Formula & Symmetry & Case & Theory & Remark & Result & lab value \\
\hline
YAg & #221 & after r2SCAN structural relaxation & HSE06 hybrid DFT & - & mean Fermi velocity 7.57 ×10⁵ m/s & - \\
zircon-type hafnium orthosilicate & - & boron substituting for silicon, charge 0, spin 1/2, about Cs symmetry, nucleus: O with 1 B at 1.63 Å and 2 Hf at 2.30 to 2.37 Å, with the most spin & PBEsol on HSE06 geometries & - & isotropic ¹⁷O hyperfine coupling a -23.3 MHz; axial ¹⁷O hyperfine coupling b (A∥ = a + 2b) -84.5 MHz; quadrupole coupling eQVzz/h of ¹⁷O -7.26 MHz; net spin on the atom (in its Voronoi cell) 0.575 electrons & - \\
bulk ZnCl2 & Pna21 & etch reaction ZnCl2(s) + N2H4(g) → ZnCl2(N2H4)(g) & r2SCAN+rVV10 & - & overall reaction energy per atom removed 0.52 eV & - \\
the reaction CH3N* → CH3* + N* on W(110) & - & - & rev-vdW-DF2 & this method missed its lab check & activation barrier from the adsorbed reactant 1.59 eV & - \\
amorphous In-Ga-Zn oxide (In:Ga:Zn = 3:1:1) & - & O atom (bonded to 4 In at 2.15 to 2.31 Å), defect-free, quenched sample 2 & HSE06 on r2SCAN geometries & such values missed their lab check; a learned potential made the glass; the sign means little, as η is near 1 & quadrupole coupling C_Q of ¹⁷O 2.18 MHz & - \\
amorphous 10:1:1 indium-gallium-zinc oxide & - & defect-free & LAK on r2SCAN geometries & such values missed their lab check, which had only other elements; a learned potential made the glass & mean size of the quadrupole coupling C_Q of ¹¹⁵In (mean over 4 quenched samples) 195 MHz; mean size of the quadrupole coupling C_Q of ¹¹⁵In (lowest of 4 quenched samples) 189 MHz; mean size of the quadrupole coupling C_Q of ¹¹⁵In (highest of 4 quenched samples) 199 MHz; scatter (1σ) of the mean size of the quadrupole coupling C_Q of ¹¹⁵In (over 4 quenched samples) 4 MHz & - \\
Pt(acac)2 adsorbed on Si-terminated PtSi(011) (axes b < a < c) & - & acac: acetylacetonate & rev-vdW-DF2 & this method missed its lab check on binding energies & harmonic free energy of adsorption at 10 Pa (200 °C) -0.73 eV; harmonic free energy of adsorption at 10 Pa (300 °C) -0.45 eV; harmonic free energy of adsorption at 10 Pa (400 °C) -0.17 eV & - \\
a-Al2O3 with a surface OH coverage of 7.2 per nm² & - & reaction C6H5S* + H2 → PhSH + H* at a full inhibitor layer of benzenethiol (bound by PhSH + OH* → C6H5S* + H2O; 2.7 per nm²), 1.11 nm² slab cell, gas phase at 10 Pa & transition-state theory on r2SCAN+rVV10 & this method missed its lab check on layers' densities and losses; a higher saddle may lie on the way; includes a surface proton's move; one patch of a glass that a learned potential made; other bonds change too; the reference surface relaxed to a lower form; the slab has a lower form & Arrhenius activation energy of the reaction from the adsorbed state (250 °C) 1.24 eV; log10 of the prefactor of the reaction from the adsorbed state in s⁻¹ (250 °C) 11.1; log10 of the rate constant of the reaction from the adsorbed state in s⁻¹ (250 °C) -0.9 & - \\
the gas-phase ligand exchange Nb(CH3)3Cl2 + Si2H6 → NbH(CH3)2Cl2 + CH3SiH2SiH3 & - & - & transition-state theory with Eckart tunneling on PW6B95-D3(BJ)//ωB97X-D3(BJ) & not checked against measurements & log10 of the rate constant in cm³ molecule⁻¹ s⁻¹ (100 °C, high-pressure limit) -30.0; log10 of the rate constant in cm³ molecule⁻¹ s⁻¹ (200 °C, high-pressure limit) -26.9; log10 of the rate constant in cm³ molecule⁻¹ s⁻¹ (300 °C, high-pressure limit) -24.9; log10 of the rate constant in cm³ molecule⁻¹ s⁻¹ (400 °C, high-pressure limit) -23.5 & - \\
gaseous CuFCl & - & name: chlorofluorocopper & B2GP-PLYP-D3(BJ)//ωB97X-D3(BJ) & not checked against measurements; a ground state's spin is unsure & adiabatic ionization energy 11.67 eV & - \\
gaseous SnH2(CF3) & - & name: dihydrido(trifluoromethyl)tin & ωB97X-D3(BJ) & - & Hirshfeld charge on the Sn atom 0.34 e; Hirshfeld charge on each H atom -0.07 e; Hirshfeld charge on the trifluoromethyl ligand -0.20 e; Hirshfeld spin population on the Sn atom 0.79; Hirshfeld spin population on each H atom 0.06; Hirshfeld spin population on the trifluoromethyl ligand 0.09 & - \\
beta-silicon nitride & - & titanium substituting for silicon, charge -2, spin 1, about Cs symmetry, nucleus: Si with 4 N at 1.63 to 1.76 Å, 3.0 Å from the atom with the most spin, mean of 2 alike & DD-PBE0 on HSE06 geometries & the isotropic part lacks core polarization & isotropic ²⁹Si hyperfine coupling a -20.9 MHz; axial ²⁹Si hyperfine coupling b (A∥ = a + 2b) -0.86 MHz & - \\
gas-phase reaction SnMe3Et → SnHMe3 + C2H4 & - & - & r2SCAN-D4//PBE0-D3(BJ) & not checked against measurements & activation enthalpy at 298 K (one step) 306.7 kJ/mol & - \\
CdSnO3 & Pnma & - & DFT (PBEsol) & this method missed its lab check & computed band gap 0.88 eV & optical gap = 3.0 eV (at an unstated temperature) \\
single Nb atom on free-standing graphene with a divacancy whose rim is decorated with one H on each of its 4 atoms & - & - & HSE06+rVV10 on r2SCAN+rVV10 geometries & the same calculation in r2SCAN+rVV10 missed its lab check & energy relative to the free atom (at the transition state for passing through) -1.74 eV; energy relative to an adatom on the pristine sheet (at the transition state for passing through) -0.54 eV & - \\
dissociative electron ionisation of an isolated Nb(SiH3)F4 molecule giving neutral Nb(SiH3)F3, F⁺ and 2 outgoing electrons & - & - & PBE0-D3(BJ)//ωB97X-D3(BJ) & not checked against measurements & thermochemical threshold energy at 0 K 22.54 eV & - \\
Lu-substituted m-phase Hf0.5Zr0.5O2 (P21/c) with a Lu cation fraction of 6.25% and a compensating O-vacancy fraction of 1.56% & - & coherent with the (001) plane of the polar phase at 0% biaxial strain, in its own most stable orientation, one SQS supercell (Hf15Zr15Lu2O63) & r2SCAN+rVV10 & - & mean Born effective charge of Lu 3.78 e; mean Born effective charge of Hf 5.14 e; mean Born effective charge of Zr 5.23 e; mean Born effective charge of O -2.59 e & - \\
Mo(110), with half a layer of O in threefold hollows (2×1) & - & I atom (bonded to Hf, and to 2 Mo of the surface) of intact adsorbed HfI4, coverage 0.89 per nm² & RPBE ΔSCF on r2SCAN+rVV10 geometries & its lab check passed, but had no case like this & core-level I 3d5/2 binding energy (from the Fermi level, calibrated to one measured line) 619.61 eV & - \\
magnesia (MgO) & - & carbon substituting for oxygen, 1E20 defects/cm3 of charge +4, C shifted off its lattice site (interstitial-like, adjacent vacancy), phonon scattering by carriers not included & HSE06 (partly with r2SCAN force constants) + T-matrix and Boltzmann transport & the same calculation in r2SCAN missed its lab check on dopants that give free carriers & mean phonon-defect scattering rate from the mass change alone (2 THz) 0.0022 ns⁻¹; mean phonon-defect scattering rate from the mass change alone (3 THz) 0.011 ns⁻¹; mean phonon-defect scattering rate from the mass change alone (4 THz) 0.031 ns⁻¹; mean phonon-defect scattering rate from the mass change alone (6 THz) 0.12 ns⁻¹; mean phonon-defect scattering rate from the mass change alone (8 THz) 0.18 ns⁻¹; mean phonon-defect scattering rate from the mass change alone (12 THz) 8.1 ns⁻¹ & - \\
isolated neutral Li–Tc diatomic system & - & lowest potential curve found, separated-atom asymptote set to zero & scalar-relativistic r2SCAN & not checked against measurements & interaction energy (0.35 Å apart) 798.0 eV; interaction energy (0.4 Å apart) 565.4 eV; interaction energy (0.45 Å apart) 407.4 eV; interaction energy (0.5 Å apart) 299.1 eV & - \\
4H-silicon carbide & - & carbon vacancy adjacent to phosphorus substituting for silicon, most favourable atomic arrangement for each defect charge & HSE06 hybrid DFT & not checked against measurements & relaxation volume (charge +1, Fermi level at the valence band top) -2.3 Å³; relaxation volume (charge +1, Fermi level at the conduction band bottom) -1.9 Å³; slope of the formation energy with tensile biaxial strain in the (001) plane (charge +1, Fermi level at the valence band top) 245 meV/%; slope of the formation energy with tensile strain under uniaxial stress along [100] (charge +1, Fermi level at the valence band top) 97 meV/% & - \\
gaseous Zr(NHMe)4 & - & name: tetrakis(methylamido)zirconium & ωB97M-V//ωB97X-D3(BJ) & not checked against measurements; more diffuse functions might bind the anion more; the ion is at best metastable & adiabatic electron affinity -0.56 eV; anion vertical detachment energy 0.17 eV & - \\
amorphous In-Ga-Zn oxide (In:Ga:Zn = 1:1:4) & - & Zn atom (bonded to 4 O at 1.96 to 2.07 Å), defect-free, quenched sample 3 & HSE06 on r2SCAN geometries & such values missed their lab check; a learned potential made the glass & quadrupole coupling C_Q of ⁶⁷Zn 13.6 MHz & - \\
gaseous HfCl2I & - & name: dichloroiodohafnium & ωB97M-V//ωB97X-D3(BJ) & - & change in the cation's energy on relaxing from the neutral's geometry -0.19 eV; change in the anion's energy on relaxing from the neutral's geometry -0.06 eV & - \\
clean (100)-oriented TiN surface & - & (1-ethyl-1,4-cyclohexadiene)(ethylbenzene)ruthenium adsorbed on a full inhibitor layer of pyridine (bound by pyridine → C5H4N* + ½ H2; 4.5 per nm²), 1.78 nm² of surface per supercell & rev-vdW-DF2//r2SCAN+rVV10 & not checked against measurements; its electronic state is in doubt & molecular adsorption energy (negative if bound) -0.53 eV & - \\
thermal ALD recipe for IrSi (pulse order: Ir(CO)2Cp, SiH2I2) on IrSi(011) with Si surface termination (b < a < c cell) & - & doses: 10 Pa for 2 s then 100 Pa for 10 s, with 5 s purges & a mean-field microkinetic model on optB88-vdW//rev-vdW-DF2 (worse than guessing on published processes) & this model missed its lab check; growth from the precursor alone may be false; the precursor already loosens a ligand as it lands; the model has no sink for the precursor's carbon, so any that stays limits growth; some by-products' volatility is assumed; no growth of IrSi; that may be false, as this functional puts deposition too far uphill & net Ir growth per cycle (200 °C) 0.00 atoms/nm²; net Si growth per cycle (200 °C) 0.00 atoms/nm² & - \\
Al(iPr-amd)(CH3)2 adsorbed on Cu(111) & - & iPr-amd: N,N'-diisopropylacetamidinate & detailed balance with unit sticking on r2SCAN+rVV10//rev-vdW-DF2 & the same calculation in rev-vdW-DF2 missed its lab check on binding energies & log10 of the desorption rate constant in s⁻¹ (200 °C) 5.9; log10 of the desorption rate constant in s⁻¹ (300 °C) 8.1; log10 of the desorption rate constant in s⁻¹ (400 °C) 9.5 & - \\
bare W(110) as against amorphous SiO2 with 4.1 × 10¹⁴ OH/cm² & - & initial uptake of (cyclopentadienyl)tris(dimethylamido)hafnium after the inhibitor butanal (100 Pa; a layer with a one-molecule gap in each cell wherever it stays), at 10 Pa precursor & transition-state theory on r2SCAN+rVV10 (no better than guessing on published processes) & this method missed its lab check on sticking probabilities; first steps on ideal surfaces, not a film's selectivity; one patch of a glass that a learned potential made; the slab has a lower form; this approach missed its lab check on selectivity; uptake on W(110) may be too low & log10 of the uptake rate on W(110) over that on SiO2 (150 °C) -3.7; log10 of the uptake rate on W(110) over that on SiO2 (250 °C) -5.1; log10 of the uptake rate on W(110) over that on SiO2 (350 °C) -6.0 & - \\
ion-pair process e⁻ + Ru(CO)2(N2) → [Ru(CO)2]⁻ + [N2]⁺ + e⁻ (gas phase) & - & - & B2GP-PLYP-D3(BJ)//ωB97X-D3(BJ) & not checked against measurements & thermochemical threshold energy at 0 K 15.12 eV & - \\
α-cristobalite SiO2(101) with 4.9 single silanols per nm² & - & Cl atom (in C3H8ClOSi; bonded to Si) of the adsorbed product of the step O-Si(nPr)Cl2* + H2O → O-Si(nPr)Cl(OH)* + HCl (earlier: Si(nPr)Cl3 binds at O-H and loses Cl as HCl), coverage 0.61 per nm² & r2SCAN ΔSCF on r2SCAN+rVV10 geometries & its lab check passed, but had no case like this; the product may have lower forms & core-level Cl 2p3/2 binding energy (from the vacuum level of the adsorbate-free surface, calibrated to one measured line) 205.43 eV & - \\
monoclinic HfO2 & P21/c & vacancy of O next to a vacancy of O, charge +1, spin 1/2, on the O site with 4 Hf at a mean 2.20 Å and the O site with 3 Hf at a mean 2.08 Å, about C1 symmetry, nucleus: Hf with 7 O at 2.04 to 2.25 Å, 3.39 Å from the atom with the most spin & DD-PBE0 on HSE06 geometries & hardly checked against measurements for such a metal; the orbital term is left out, and may be large; the isotropic part lacks core polarization & isotropic ¹⁷⁷Hf hyperfine coupling a 10.8 MHz; axial ¹⁷⁷Hf hyperfine coupling b (A∥ = a + 2b) 0.30 MHz & - \\
an isolated pair of neutral Nb and Lu atoms & - & lowest electronic state found, head-on collision, by centre-of-mass energy & scalar-relativistic MP2 & not checked against measurements & distance of closest approach (at 30 eV) 1.391 Å & - \\